## TaIr2WO8 (space group Cmm2)
MS2 results
density of states within about 0.4 eV of the Fermi level: 0.270 states/eV per atom

## MoReS2Se2 (space group P-6m2), +1.5% biaxial strain parallel to (0001)
r2SCAN+rVV10 results
density of states within about 0.2 eV of the Fermi level: 0.591 states/eV per atom

## AgCuCl2 (space group P3m1), -2.4% biaxial strain in the (0001) plane
PBE0 results
theoretical band gap: 2.71 eV

## FeZnSi2O6 (space group C2/c)
DFT-r2SCAN results
largest spin moment on one atom: 3.670 μB

## MgCo2O4 (space group Pmmn)
DFT-r2SCAN results
elastic Debye temperature: 520.0 K

## 1T-RhTe2, -1.2% biaxial strain parallel to (0001)
DFT-PBEsol results
density of states within about 0.2 eV of the Fermi level: 0.519 states/eV per atom
mean Fermi velocity: 6.563 10⁵ m/s
energy relative to the unstrained cell: 2.876 meV/atom
mean in-plane stress, positive in tension: -1.722 GPa

## hexagonal BaTiO3 (space group P63/mmc), +2% axial strain in the [0001] direction
DFT-PBEsol results
theoretical band gap: 1.76 eV
expt.: unstrained BaTiO3 (tetragonal perovskite): band gap = 3.2 eV (approximate value)

## WMoSe3Te, 2D sheet
DFT-PBEsol results
remark: doubtful
electron affinity: 3.98 eV

## InAlN2 (space group P3m1)
HSE06@PBE results
theoretical smallest direct gap: 2.083 eV
expt.: Al0.5In0.5N (alloy, wurtzite, P63mc): optical gap = 2.56 eV (film, sputtered on sapphire, degenerate n-type 10^20-10^21 cm-3, Burstein-Moss shifted)

## MoW3S8 (space group Imm2), +0.8% biaxial strain parallel to (001)
PBE+D3(BJ) results
lattice constant a: 3.178 Å
lattice constant b: 24.42 Å
lattice constant c: 5.450 Å
density: 7.099 g/cm³
mean distance to the nearest neighbour: 2.403 Å
shortest distance from Mo to its first shell of neighbours: 2.405 Å

## CoAg (space group Pm-3m)
DFT-PBEsol results
formation energy: 0.58 eV/atom

## hexagonal close-packed Lu
DFT-PBEsol results
resistivity times mean free path, ρλ (in the basal plane): 13.36 10⁻¹⁶ Ω m²
resistivity times mean free path, ρλ (along c): 5.861 10⁻¹⁶ Ω m²

## YMn6Co6 (space group C2/m)
DFT-PBE results
lattice constant a: 11.78 Å
lattice constant b: 4.716 Å
lattice constant c: 8.313 Å
β of the conventional cell: 134.8 °

## CsNaPb2F6 (space group R3)
DFT-PBE results
elastic constant C13: 25.24 GPa
elastic constant C33: 37.80 GPa
elastic constant C44: 15.13 GPa
Poisson's ratio (Hill average): 0.351
longitudinal speed of sound in a polycrystal: 2.933 km/s
transverse speed of sound in a polycrystal: 1.407 km/s

## Ru3Ir2NiCu2 (space group C222)
DFT-PBEsol results
formation energy: 0.17 eV/atom

## WNbVSi6 (space group P2), -0.8% axial strain in the [001] direction
SevenNet-l3i5 (machine-learned potential) results
volume: 13.7 Å³/atom

## CsSnClI2 (space group Pmmm)
RPBE+D3 results
hole mass (harmonic mean over directions): 0.329 m_e

## NbTi2Si6 (space group C222)
MACE-MPA-0 (machine-learned potential) results
shear modulus (Hill average): 128.0 GPa
Young's modulus (Hill average): 313.9 GPa

## SnSSe (space group P3m1), on the lattice of GeSSe
PBE+D3(BJ) results
shear modulus (Hill average): 33.25 GPa
Young's modulus (Hill average): 86.62 GPa
elastic constant C11: 183.3 GPa
elastic constant C12: 63.08 GPa
elastic constant C13: 35.22 GPa

## InGa3Se3S (space group P3m1), +2.25% biaxial strain in the (0001) plane
PBE0@PBE results
theoretical smallest direct gap: 1.412 eV

## NbMo3 (space group C2/m), R-3m order
SevenNet-0 (machine-learned potential) results
volume: 16.5 Å³/atom

## InGa2AlO6 (space group Cm), -1.6% biaxial strain parallel to (001)
DFT-PBEsol results
mean electron effective mass: 0.26 m_e

## Ge2NCl, 2D sheet, both in-plane lattice constants changed by +2%
DFT-PBE results
mean distance to the nearest neighbour: 2.130 Å
height between the outermost atoms: 6.215 Å
shortest distance from Cl to its first shell of neighbours: 2.502 Å
longest distance from Cl to its first shell of neighbours: 2.502 Å

## SnSi4C5 (space group R3m), pressurized to 3 GPa
DFT-r2SCAN results
volume: 11.3 Å³/atom

## BN (space group P-6m2), relaxed from the WC structure type
rev-vdW-DF2 results
density: 3.489 g/cm³
mean distance to the nearest neighbour: 1.812 Å
lattice constant a: 2.472 Å
lattice constant c: 2.232 Å
shortest distance from B to another atom: 1.812 Å
expt.: BN (cubic (β), F-43m): density = 3480 kg/m³

## PbBi (space group C2/m), +1% uniaxial strain along [100]
PET-OMAD-S (machine-learned potential) results
remark: doubtful: it relaxed to a cell whose proportions differ from the given one's by over 8%
volume: 33.0 Å³/atom

## Ca3ScCrO6 (space group R-3c)
PBE+U results
lattice constant a: 9.333 Å
lattice constant c: 10.82 Å

## Hg2GeSe4 (space group I-4), +0.5% biaxial strain parallel to (100)
DFT-r2SCAN results
volume: 27.4 Å³/atom
expt.: unstrained Hg2GeSe4 (I-4): volume = 25.87 Å³/atom (150 K, diffraction)

## La2CoNi7Zn2 (space group P-6m2), +2% biaxial strain in the (0001) plane
PET-OMat-S (machine-learned potential) results
energy relative to the unstrained cell: 7.675 meV/atom
mean in-plane stress, positive in tension: 3.973 GPa

## Sn2Ge3Pb3 (space group Pm)
SevenNet-0 (machine-learned potential) results
lowest optical phonon at the zone centre (negative if imaginary): 25.13 cm⁻¹

## PbGeCSi (space group P3m1), -2.4% biaxial strain parallel to (0001)
DFT-PBEsol results
lattice constant a: 3.727 Å
lattice constant c: 12.64 Å
density: 6.987 g/cm³
mean distance to the nearest neighbour: 2.198 Å
shortest distance from C to its first shell of neighbours: 1.873 Å
longest distance from C to its first shell of neighbours: 2.287 Å

## Mn2CrFe3O8 (space group R-3m)
PBE+U results
largest spin moment on one atom: 4.500 μB